Formula & Symmetry & System & Method & Remark & Volume [Å³/atom] & lab value \\
\hline
TiAlMo5 & Fmm2 & at 6 GPa & r²SCAN & - & 15.2 & - \\
tetragonal SmCoSi & P4/nmm, No. 129 & at 3 GPa & r²SCAN & - & 17.9 & - \\
monoclinic AgTe$_2$O$_5$ & C2/c, No. 15 & -1.6% biaxial strain in the (001) plane & rev-vdW-DF2 & - & 14.8 & - \\
Sr2PtCd3Ga4 & P-4m2 & - & r²SCAN & - & 22.7 & - \\
IrCo2PtAl4 & R-3m & - & MACE-MPA-0 (machine-learned potential) & - & 13.0 & - \\
ZrIrCuAl & F-43m & - & r²SCAN & - & 15.5 & - \\
trigonal Mg$_2$Ga$_2$S$_5$ & P$\bar{3}$m1, No. 164 & +1% biaxial strain in the (0001) plane & HSE06+D3 & - & 20.3 & - \\
monoclinic C$_{28}$H$_{22}$O$_2$S$_4$ & P2$_1$/c, No. 14 & at 2 GPa & DFT-LDA & - & 9.0 & C28H22O2S4 (P21/c) at ambient pressure: volume 10.96 Å³/atom (173 K, diffraction) \\
tetragonal SrPbTe$_2$ & P4/mmm, No. 123 & - & B3PW91 & - & 36.4 & - \\
HfPdSb & P-62m & - & CHGNet 0.3.0 (machine-learned potential) & - & 19.5 & - \\
Mg5RhCu & P4/mmm & - & TM & - & 18.6 & - \\
Heusler TiRu2Ga & Fm-3m & - & GAM & - & 14.2 & - \\
CuAlBr4 & I-4 & - & optB88-vdW & doubtful: it relaxed to a cell whose proportions differ from the given one's by over 8% & 28.4 & CuAlBr4 (P-42c): volume 29.04 Å³/atom (293 K, diffraction) \\
orthorhombic PdGeS & Pca2$_1$, No. 29 & -0.75% biaxial strain in the (010) plane & HSE & - & 16.8 & - \\
monoclinic BaGd$_2$Se$_3$ & C2/m, No. 12 & - & HSE & - & 27.7 & - \\
XeBr2 & I4/mmm & - & SevenNet-0+D3(BJ) (machine-learned potential) & doubtful: it relaxed to a cell whose proportions differ from the given one's by over 8% & 40.2 & - \\
tetragonal Ta$_2$Ir$_2$Al & P4/mbm, No. 127 & - & MACE-MPA-0 (machine-learned potential) & - & 17.0 & - \\
tetragonal Sr$_2$Au$_3$ZnGa$_4$ & P$\bar{4}$m2, No. 115 & - & PET-OMat-S (machine-learned potential) & - & 21.9 & - \\
monoclinic TaCu$_6$Ni$_2$ & C2/m, No. 12 & - & GGA-PBEsol & - & 11.8 & - \\
Rh3Ni3Ru2Al8 & P4/mmm & P4/mmm order with 50% unlike pairs & PET-OMat-S (machine-learned potential) & - & 13.0 & - \\
trigonal Zr$_3$PtS$_6$Se$_2$ & P3m1, No. 156 & -1.5% biaxial strain in the (0001) plane & r2SCAN+D3(BJ) & - & 22.3 & - \\
NaAgZnSnS4 & I-4 & +3% biaxial strain in the (100) plane & GGA-PBEsol & - & 23.4 & - \\
tetragonal MgCdPbHgSe$_4$ & I$\bar{4}$, No. 82 & - & vdW-DF2 & - & 34.2 & - \\
triclinic C$_{10}$H$_{12}$O$_8$ & P$\bar{1}$, No. 2 & at 1 GPa & rVV10 & - & 8.9 & C10H12O8 (P-1) at ambient pressure: volume 9.75 Å³/atom (110 K, diffraction) \\
trigonal SrVAsO$_6$ & P312, No. 149 & - & GGA-PBEsol & - & 12.7 & - \\
cubic Ir$_7$In & Fm$\bar{3}$m, No. 225 & - & BLYP & - & 15.9 & - \\
monoclinic Pb$_3$Be$_3$S$_2$Se$_4$ & Cm, No. 8 & - & r²SCAN & - & 25.2 & - \\
Cs2NaRhF6 & Fm-3m & - & optB88-vdW & - & 16.7 & - \\
Co3N & P6322 & -1% biaxial strain in the (11-20) plane & r²SCAN & doubtful & 9.4 & - \\
monoclinic B$_4$N$_2$PSb & Cm, No. 8 & -1% biaxial strain in the (100) plane & GFN1-xTB (tight binding) & - & 10.7 & - \\
cubic CuHf & Pm$\bar{3}$m, No. 221 & - & GGA-PBEsol & - & 16.2 & - \\
monoclinic CrNb$_4$ & C2/m, No. 12 & - & GGA-PBEsol & - & 16.3 & - \\